First-principles data

1. defect chalcopyrite cadmium thiogallate: WC harmonic mean of the directional hole effective masses 0.444 m_e [experimental value: hole mass 0.59 m_e (single crystal, 10 K, analysis of measured exciton spectra)]
2. B5P3As2 in R3m, No. 160, (0001) biaxial strain, ε = +2%: DFT-r2SCAN harmonic mean of the directional hole effective masses 0.255 m_e, E(ε) − E(0) 12.05 meV per atom, mean biaxial stress (tension positive) 7.727 GPa
3. Ga3AlO6 in Cm, No. 8, under 4 GPa pressure: DFT-PBE harmonic mean of the directional hole effective masses 3.944 m_e
4. Mg2CdZnSe4 in Pm, No. 6: r2SCAN+D3(BJ) harmonic mean of the directional hole effective masses 0.456 m_e
5. ZnInAlO4 in Imma, No. 74, +2.25% [100]/[001] shear strain: DFT-PBE (remark: doubtful) harmonic mean of the directional hole effective masses 1.579 m_e
6. anhydrite (calcium sulfate), (001) biaxial strain, ε = -0.8%: DFT-PBEsol harmonic mean of the directional hole effective masses 3.441 m_e, E(ε) − E(0) 1.177 meV per atom, mean biaxial stress (tension positive) -1.380 GPa
7. 10H-zinc sulfide, (0001) biaxial strain, ε = +1.6%: DFT (LDA) harmonic mean of the directional hole effective masses 0.365 m_e [experimental value: unstrained ZnS (phase not stated): hole mass 0.58 m_e (300 K, zincblende and wurtzite not distinguished)]
8. Cd2Zn2S3Se in R3m, +3% uniaxial strain along [0001], other dimensions held: DFT-PBEsol (remark: doubtful: the gap is so narrow that the bands may be inverted) harmonic mean of the directional hole effective masses 0.243 m_e
9. BaFI in P4/nmm, No. 129, keeping the BaFBr lattice: DFT-r2SCAN harmonic mean of the directional hole effective masses 0.801 m_e
10. PbTiO3 in Amm2, on the lattice of PbZrO3: DFT-PBE harmonic mean of the directional hole effective masses 0.716 m_e
11. BaSrTi2O6 (BST50) in P4/mmm, No. 123, (001) biaxial strain, ε = -1.5%: DFT-PBE (remark: doubtful) harmonic mean of the directional hole effective masses 1.186 m_e
12. GaAlO3 in R3c, No. 161: PBE+D3 harmonic mean of the directional hole effective masses 1.545 m_e
13. rock-salt BaS in Fm-3m, +0.5% biaxial strain in the (001) plane: DFT-PBEsol harmonic mean of the directional hole effective masses 0.521 m_e, E(ε) − E(0) 0.526 meV per atom, mean biaxial stress (tension positive) 0.561 GPa
14. SnSi5C6 in R3, -1.6% biaxial strain in the (0001) plane: GFN1-xTB (tight binding) harmonic mean of the directional hole effective masses 1.032 m_e, E(ε) − E(0) 8.730 meV per atom, mean biaxial stress (tension positive) -7.753 GPa
15. CdZnTiSe4 in I-4, No. 82: GLLB-SC harmonic mean of the directional hole effective masses 0.817 m_e
16. CuAlTe2, sheet, +3% uniaxial strain in its plane, at right angles to a shortest lattice vector: GLLB-SC (remark: doubtful) harmonic mean of the directional hole effective masses 0.373 m_e
17. CsAuF2 in R-3m, No. 166: PBE+D3(BJ) (remark: doubtful) harmonic mean of the directional hole effective masses 2.048 m_e
18. Ga2NCl, sheet: DFT-PBE harmonic mean of the directional hole effective masses 0.468 m_e
19. GaAlN2 in P3m1, No. 156, [0001] axis strained uniaxially by -1%: PBE+D3(BJ) harmonic mean of the directional hole effective masses 0.576 m_e
20. BaLaBiCl8 in C2, No. 5: DFT-PBEsol harmonic mean of the directional hole effective masses 1.642 m_e
21. MgCr2O4 (magnesium chromite) in Cmc2_1, No. 36: DFT-PBE (remark: doubtful) harmonic mean of the directional hole effective masses 8.587 m_e
22. Ga2PAs in Cmm2, No. 35, [100] axis strained uniaxially by -2%: DFT (LDA) harmonic mean of the directional hole effective masses 0.140 m_e
23. Ce3TiO8 in C2/m: DFT-r2SCAN harmonic mean of the directional hole effective masses 2.491 m_e
24. Ta2NbVO10 in Pm, No. 6: DFT-r2SCAN harmonic mean of the directional hole effective masses 2.718 m_e
25. K2PtC2 in P-3m1, +3% uniaxial strain along [11-20], other dimensions held: GLLB-SC (remark: doubtful) harmonic mean of the directional hole effective masses 0.569 m_e
26. MgZn2Se3 in P3m1, No. 156: DFT-PBEsol harmonic mean of the directional hole effective masses 0.281 m_e, G_Hill 22.15 GPa, aggregate Young's modulus Y (VRH) 58.96 GPa, C11 94.46 GPa, C12 42.14 GPa
27. ZrSSe, 2D sheet, biaxially strained in plane by +2%: optB88-vdW harmonic mean of the directional hole effective masses 0.223 m_e, E(ε) − E(0) 8.153 meV per atom, average in-plane stress σ_2D (+ tensile, − compressive) 1.595 N/m
28. SiO2 (silica) in C2/c, No. 15, [001] axis strained uniaxially by +0.8%: PW91 (remark: doubtful) harmonic mean of the directional hole effective masses 2.463 m_e
29. Sn2ZrTiO6 in Fm-3m: DFT (LDA) harmonic mean of the directional hole effective masses 0.336 m_e
30. CsCuCl2 in Cmcm, No. 63: TPSS (remark: doubtful) harmonic mean of the directional hole effective masses 2.539 m_e
31. Pb3HfZrTiO9 in P3m1, No. 156: DFT-PBEsol harmonic mean of the directional hole effective masses 0.679 m_e
32. BaAl2SnO6 in R32, No. 155, under 6 GPa pressure: DFT-PBE harmonic mean of the directional hole effective masses 0.995 m_e